First-principles data

## YMn2Sn2 (#69)
AM05 results
net spin moment: 1.40 μB/atom

## Na3MnH6 (#148), -2.4% equibiaxial strain in (11-20)
r²SCAN results
net spin moment: 0.20 μB/atom

## ZnMnF6 (#148), fixed ZnIrF6 cell
WC results
net spin moment: 0.38 μB/atom
observed: unstrained ZnMnF6 (LiSbF6 type, R-3): saturation moment per atom = 0.359 μB (4.2 K, magnetization vs 1/H)

## AuCrSe2 (#160)
r²SCAN results
net spin moment: 0.75 μB/atom

## Mn4Co3Ni (#123)
AM05 results
net spin moment: 2.10 μB/atom

## Sc2TiS4 (#65), fixed Sc2HfS4 cell
r²SCAN results
net spin moment: 0.18 μB/atom

## Ta2FeCoPt4 (#65)
HSE06 results
net spin moment: 0.57 μB/atom

## TaVGe (#189)
r²SCAN+rVV10 results
net spin moment: 0.42 μB/atom

## MgCuZn3O5 (#44)
LDA results
net spin moment: 0.09 μB/atom

## Ni3NCl2I (#6)
PBEsol results
net spin moment: 0.06 μB/atom

## Fe5NiGa2 (I4/mmm)
PBEsol results
net spin moment: 1.46 μB/atom

## TiAg (#51)
LDA results
net spin moment: 0.21 μB/atom

## MoFe2ScN (#123)
HSE06 results
remark: not the ground state
net spin moment: 0.85 μB/atom

## NiCN2 (#166), -4.5% equibiaxial strain in (0001)
r²SCAN+rVV10 results
net spin moment: 0.00 μB/atom

## LaTi2SnC (#123)
PBEsol results
net spin moment: 0.17 μB/atom

## Co2Si (#189)
rMS-RPBEl results
net spin moment: 0.67 μB/atom

## Ba2ZrFeO6 (Fm-3m)
HSE06 results
net spin moment: 0.40 μB/atom

## 1T-VSe2, -1% uniaxial deformation along [0001]
r²SCAN+rVV10 results
net spin moment: 0.36 μB/atom

## AuMnO2 (#12), fixed AgMnO2 cell
MS-PBEl results
net spin moment: 1.00 μB/atom

## ScCo3C (Pm-3m), on the lattice of ScRh3C
LDA results
net spin moment: 0.00 μB/atom

## ZrVS4 (#10)
rVV10 results
net spin moment: 0.17 μB/atom

## BaSrFe2C6 (Fm-3m), on the lattice of BaSrFe2O6
PBEsol results
net spin moment: 0.42 μB/atom

## TiWS2Te2 (P-6m2), +2% uniaxial strain along [11-20], other dimensions held
r²SCAN results
remark: doubtful: the cells may be in different spin or electronic states, so their differences needn't come from the stated change
net spin moment: 0.00 μB/atom

## CrMn2Ni (#123)
LDA results
remark: doubtful
net spin moment: 1.14 μB/atom

## NdOs2Al2B (P4/mmm)
r²SCAN results
net spin moment: 0.57 μB/atom

## MoIr2CuAl4 (#99)
r²SCAN+D3(BJ) results
net spin moment: 0.11 μB/atom

## LaFeF6 (#225), +0.8% equibiaxial strain in (110)
PBEsol+U results
net spin moment: 0.62 μB/atom

## Cs2KMoBrF5 (I4mm), -3% biaxial strain in the (001) plane
HSE06 results
net spin moment: 0.30 μB/atom

## TiAgCo4 (#216)
rev-vdW-DF2 results
remark: doubtful
net spin moment: 0.76 μB/atom

## CdVAlO4 (#74)
AM05+U results
net spin moment: 0.29 μB/atom

## L10 MnPd (P4/mmm), -0.75% uniaxial strain along [110]
SCAN results
net spin moment: 0.00 μB/atom

## CuSeO3 (#2)
PBEsol+SOC results
remark: not the ground state
net spin moment: 0.20 μB/atom
observed: CuSeO3 (Pnma): saturation moment per atom = 0.14 μB (powder, magnetometry)